First-principles data

| compound | symmetry | case | functional | remark | result | observed |
|---|---|---|---|---|---|---|
| Pt7Ni2 | P-31m | - | DFT (r2SCAN) | - | density of states N(E) averaged over approximately E_F ± 0.2 eV 0.872 states/eV per atom; electron spin polarization in an energy window around E_F -27.27 %; maximum local spin moment 1.226 μB | - |
| Ga2SiSe | #122 | -0.5% (100) biaxial strain | DFT (r2SCAN) | - | cell length c 11.43 angstrom; mass density 4.444 g cm⁻³; average nearest-neighbor distance 2.423 angstrom; shortest Si–X distance (X in the first shell) 2.380 angstrom; longest Si bond length in the first coordination shell 2.381 angstrom; (100) out-of-plane strain 0.476 % | - |
| FeMn3B2 | #42 | - | DFT (PBEsol) | - | average volume per atom 8.4 Å³ per atom | - |
| Ag2HgSiS2Se2 | #42 | - | DFT (r2SCAN) | - | mass density 5.734 g cm⁻³; average nearest-neighbor distance 2.335 angstrom; a-axis length 8.011 angstrom; b-axis lattice constant 8.199 angstrom; cell length c 11.76 angstrom; mean bond length between the Si site and its 4 nearest neighbours 2.215 angstrom | - |
| Pb4SnS4Se | #166 | -2% (0001) biaxial strain | DFT (PBEsol) | - | lowest zone-centre optic mode frequency (negative when imaginary) 35.70 cm-1 | - |
| B4 MgSe | - | - | DFT (r2SCAN) | - | maximum zone-centre phonon frequency ω_max of the modelled cell 308.9 cm-1 | - |
| TaW2B6 | R-3m | -1.5% uniaxial strain along [11-20], other dimensions held | DFT (LDA) | - | density of states N(E) averaged over approximately E_F ± 0.2 eV 0.303 states/eV per atom | - |
| Cu3Au2Sn | C2/m | -2% biaxial strain in the (010) plane | DFT (LDA) | doubtful: it relaxed to a cell whose proportions differ from the given one's by over 8% | density of states N(E) averaged over approximately E_F ± 0.2 eV 0.281 states/eV per atom; strain energy 2.458 meV atom⁻¹; direction-averaged in-plane stress σ_ip (positive for tension) -1.407 GPa | - |
| NaBrF2 | #194 | external pressure of 8 GPa | hybrid DFT (HSE06) | without LO-TO splitting | ω_max(Γ) 585 cm-1 | - |
| Ag2Al | #15 | - | SOGGA11 | - | formation enthalpy -0.07 eV/atom | - |
| Cs2SnCl3I | #107 | - | r²SCAN+D3(BJ) | - | computed E_g (direct) 1.770 eV | - |
| NiAgCu3 | #44 | +1.5% (001) biaxial strain | DFT (PBEsol) | - | density of states N(E) averaged over approximately E_F ± 0.2 eV 0.453 states/eV per atom; strain energy 3.173 meV atom⁻¹; direction-averaged in-plane stress σ_ip (positive for tension) 2.816 GPa | - |
| MgSnF6 | #148 | - | r²SCAN+rVV10 | - | average volume per atom 12.7 Å³ per atom | - |
| Ga7P4Sb3 | #160 | - | mBEEF | doubtful: it includes the strain energy of another functional's geometry | formation enthalpy -0.26 eV/atom | - |
| ZnSb2Te | #160 | - | PBEsol+D3 | without LO-TO splitting | ω_max(Γ) 213 cm-1 | - |
| Cu2GeS3 | #157 | - | PET-OMat-S (machine-learned potential) | - | average volume per atom 19.1 Å³ per atom | - |
| Hf3VP4 | #156 | - | hybrid DFT (HSE06) | - | average volume per atom 17.4 Å³ per atom | - |
| rock-salt GaSb | - | - | PET-OMAD-S (machine-learned potential) | - | formation enthalpy 0.03 eV/atom | GaSb (F-43m): formation enthalpy -41.9 kJ/mol |
| Sn5Si3 | #6 | - | MACE-MPA-0 (machine-learned potential) | without LO-TO splitting | ω_max(Γ) 297 cm-1 | - |
| Ti2AuH2 | #139 | - | PBEsol+DMFT | - | computed electronic band gap 0.00 eV | - |
| NaBaSF | #129 | under uniaxial strain of +1.2% in the [001] direction | RS-DDH | - | computed E_g (direct) 5.321 eV | - |
| HfTi2GeO8 | #65 | using the HfSn2GeO8 cell parameters | SCAN+rVV10 | - | computed electronic band gap 2.02 eV | - |
| ScSeF | C2/m | - | rVV10 | - | lowest zone-centre optic mode frequency (negative when imaginary) 85.72 cm-1 | - |
| 2H-WS2 | #194 | +2% (0001) biaxial strain | rev-vdW-DF2 | - | lowest zone-centre optic mode frequency (negative when imaginary) 25.52 cm-1; average lattice thermal conductivity at room temperature 109.0 W m-1 K-1; lattice thermal conductivity perpendicular to the c axis at room temperature 161.9 W m-1 K-1; lattice thermal conductivity κ_L along c at room temperature 3.188 W m-1 K-1; κ_l,avg (300 K, no isotope scattering) 149.1 W m-1 K-1 | unstrained WS2 (P63/mmc): thermal conductivity 53 W/(m K) (bilayer), thermal conductivity 124 W/(m K) (in the basal plane, 295 K), thermal conductivity 1.7 W/(m K) (along c, 295 K) |
| Ga2AlPSb2 | Imm2 | - | WC | - | lowest zone-centre optic mode frequency (negative when imaginary) 54.93 cm-1 | - |
| Li3Zn | #139 | using the Pd3Zn cell parameters | DFT (LDA) | - | density of states N(E) averaged over approximately E_F ± 0.2 eV 0.360 states/eV per atom; avg. Fermi velocity v_F 8.504 10⁵ m/s | - |
| Co4PtAl5 | #123 | +3.38% [110]/[001] shear strain | MACE-MPA-0 (machine-learned potential) | without LO-TO splitting | ω_max(Γ) 367 cm-1 | - |
| MgGa4P4S | R3m | on the lattice of CdGa4P4S | DFT (PBEsol) | - | computed electronic band gap 1.24 eV | - |
| Mg4SeTe3 | #160 | using the Mg4STe3 cell parameters | DFT (r2SCAN) | without LO-TO splitting | ω_max(Γ) 319 cm-1 | - |
| CaZn2P2 | #164 | uniaxial ε_[11-20] = +4.5%, ε_⊥ = 0 | DFT (PBEsol) | - | strain energy 17.07 meV atom⁻¹; uniaxial stress (+ tensile, − compressive) 6.236 GPa | - |
| CuInSiS4 | #82 | - | MS0 | - | average volume per atom 22.0 Å³ per atom | - |
| La2AgCd3 | #187 | - | hybrid DFT (HSE06) | - | formation enthalpy -0.38 eV/atom | - |